## ZrTiSe2Te2 [P3m1]
HSE06+D3(BJ) results
remark: doubtful: it includes the strain energy of another functional's geometry
ΔEf: -1.14 eV atom⁻¹

## RuO2 [Pa-3]
r2SCAN results
a: 4.844 Å
mass per unit volume: 7.777 g cm⁻³
⟨dNN⟩: 1.983 Å
lab value: a = 4.859 Å (time-of-flight neutron powder diffraction); RuO2 (tetragonal, P42/mnm): density 7.05 g/cm³ (298 K)

## U2TlSe6 [Immm], +3.6% equibiaxial strain in (001), other strain components zero
r2SCAN results
remark: doubtful: this method may have relaxed the cell to another structure than the given one
DOS within ~0.2 eV of EF: 0.588 states/eV per atom
spin polarization near the Fermi level: 86.59 %
max. atomic spin moment ms: 2.362 μB
E_strain: 21.15 meV/atom
direction-averaged in-plane stress σip (positive for tension): 1.185 GPa

## Zr3Pd4P4 [I-42m]
r2SCAN results
DOS within ~0.4 eV of EF: 0.272 states/eV per atom

## TaRu [P4/nmm]
PBEsol results
atomic volume: 15.7 Å3/atom
lab value: TaRu (P4/mmm): volume 15.96 Å³/atom (diffraction)

## LaAlS3 [R-3c]
HSE06 results
calculated band-gap energy: 2.21 eV

## ordered Cs1.5Rb0.5Se [P-4m2]
optB88-vdW results
me*: 0.32 m₀

## La2Ni2SnSiAs2 [P4mm], +1% biaxial strain in the (001) plane, other dimensions held
LDA results
calculated band-gap energy: 0.00 eV

## Sn3Ge2SiN8 [R3m], +1% uniaxial strain along [1-100]
PET-OMat-S (machine-learned potential) results
E_strain: 1.168 meV/atom
uniaxial stress σ (positive in tension): 3.241 GPa

## InGa2Al3As6 [P3m1], +1.6% strain applied along the [11-20] axis
r2SCAN+D3(BJ) results
hole conductivity effective mass (directional harmonic mean): 0.261 m₀

## SrNi2Sb2 [I4/mmm]
SevenNet-0 (machine-learned potential) results
ΔEf: -0.54 eV atom⁻¹

## Pt3TiTeSe7 [Cm], -0.8% biaxial strain in the (001) plane
rev-vdW-DF2 results
DOS within ~0.4 eV of EF: 0.314 states/eV per atom
E_strain: 0.746 meV/atom
direction-averaged in-plane stress σip (positive for tension): -0.617 GPa

## MnCO3 [P2/c], 120-degree spiral spin configuration
PBEsol results
magnetization M: 0.00 μ_B/atom

## C22H12N2O2S [P-1], under 4 GPa pressure
rev-vdW-DF2 results
hole conductivity effective mass (directional harmonic mean): 2.821 m₀

## MgZn3Cd2S2Se4 [Cm]
PET-OMat-S+D3(BJ) (machine-learned potential) results
atomic volume: 23.9 Å3/atom

## gamma-InSe [R3m], +2% strain applied along the [1-100] axis
rev-vdW-DF2 results
remark: doubtful: the gap is so narrow that the bands may be crossed or inverted
calculated band-gap energy: 0.05 eV
lab value: unstrained InSe (R3m): band gap 1.35 eV (at an unstated temperature, from exciton peaks in transmission)

## C4H9Cl2F3O3PSSb [P21/c]
vdW-DF-cx results
hole conductivity effective mass (directional harmonic mean): 3.316 m₀

## Mn3P [I-4], -1.6% strain applied along the [001] axis
PBEsol+DMFT results
largest paramagnetic-state d-shell local moment at long times: 0.777 μB
max. d-shell μ_inst: 2.143 μB
quasiparticle mass enhancement: 1.807

## Zr8Ru3Zn [P4/mmm]
HSE06 results
DOS within ~0.4 eV of EF: 0.625 states/eV per atom
arithmetic mean of the Voigt and Reuss shear moduli: 67.83 GPa
E_Hill: 174.2 GPa
stiffness matrix element C11: 263.7 GPa
stiffness matrix element C12: 76.09 GPa
stiffness matrix element C13: 88.16 GPa

## Y3Fe3Sn [Cmcm]
PBEsol results
calculated band-gap energy: 0.00 eV

## ilmenite CdSnO3 [R-3]
GW (G₀W₀@HSE06) results
calculated band-gap energy: 3.11 eV
lab value: band gap 3.07 eV (ilmenite)

## RbKSc2As2O [I4mm]
BEEF-vdW results
ΔEf: -1.50 eV atom⁻¹

## VMnFeGa [F-43m]
r2SCAN results
remark: doubtful
DOS within ~0.4 eV of EF: 0.688 states/eV per atom
spin polarization near the Fermi level: -27.68 %
max. atomic spin moment ms: 3.514 μB

## A15 Cr3Rh [Pm-3n]
r2SCAN+SOC results
atomic volume: 12.1 Å3/atom

## TaW3Ni2 [Cmmm]
MACE-MPA-0 (machine-learned potential) results
atomic volume: 14.6 Å3/atom

## NbMoSeTe3 [P-6m2]
BEEF-vdW results
atomic volume: 26.3 Å3/atom

## Pb2GeSe4 [P21/m], in the Ba2GeSe4 lattice
r2SCAN results
calculated band-gap energy: 1.18 eV
lab value: unstrained Pb2GeSe4 (α, monoclinic): band gap 1.42 eV

## Ta2Ni3PdAu2 [Ibam], Ibam ordering, 50% unlike pairs
r2SCAN results
atomic volume: 14.3 Å3/atom

## ZrMn4In [F-43m], ↑↑ spin arrangement
r2SCAN results
remark: doubtful
atomic volume: 17.4 Å3/atom

## Y2Co2O5 [P42/m]
r2SCAN results
magnetization M: 0.22 μ_B/atom

## MgSc2Te4 [R-3m]
r2SCAN+D3(BJ) results
stiffness matrix element C13: 14.01 GPa
stiffness matrix element C33: 48.17 GPa
stiffness matrix element C44: 15.35 GPa
ν (Hill average): 0.227
polycrystalline longitudinal sound velocity: 3.484 km s⁻¹
transverse sound velocity vt of the polycrystalline aggregate: 2.071 km s⁻¹

## Ag2CuAlSe4 [I-4], +1.2% strain applied along the [001] axis
r2SCAN results
strain averaged over the two transverse directions: -0.509 %